Computed values

With HSE06, we obtain for MgCu$_{2}$SiSeS$_{3}$ [#8] a computed least direct gap of 2.69 eV and a computed band gap with spin-orbit coupling of 2.68 eV.
With HSE06, we obtain for spinel Ga$_{2}$CdO$_{4}$ [#227] a computed least direct gap of 3.50 eV and a computed band gap with spin-orbit coupling of 3.40 eV. Experiment gives it a band gap of 3.5 eV (powder, diffuse reflectance).
Calculations on InAlN2 [I-42d] with GW (G0W0 from r²SCAN) yield a computed least direct gap of 2.82 eV, a quasiparticle weight at valence top of 0.77, a quasiparticle weight at conduction bottom of 0.81, a computed band gap with spin-orbit coupling of 2.82 eV and a computed least direct gap with spin-orbit coupling of 2.82 eV. When Al0.5In0.5N (alloy, wurtzite, P63mc) is measured, the optical gap is 2.56 eV (film, sputtered on sapphire, degenerate n-type 10^20-10^21 cm-3, Burstein-Moss shifted).
With r²SCAN, we obtain for Sr$_{2}$LiIO$_{6}$ [#12] a computed least direct gap of 3.44 eV and a computed band gap with spin-orbit coupling of 3.45 eV.